PBEsol gives Sc₂InGaO₆ [R3, No. 146] (uniaxial strain ∥ [112̄0]: +2.4%, transverse dimensions constant) an axial stress under uniaxial loading (tensile positive) of 7.220 GPa.

Measurements on CoFe (Pm-3m) find a volume of 11.66 Å³/atom (diffraction). PBEsol predicts that α′-CoFe has an atomic volume of 11 A^3/atom.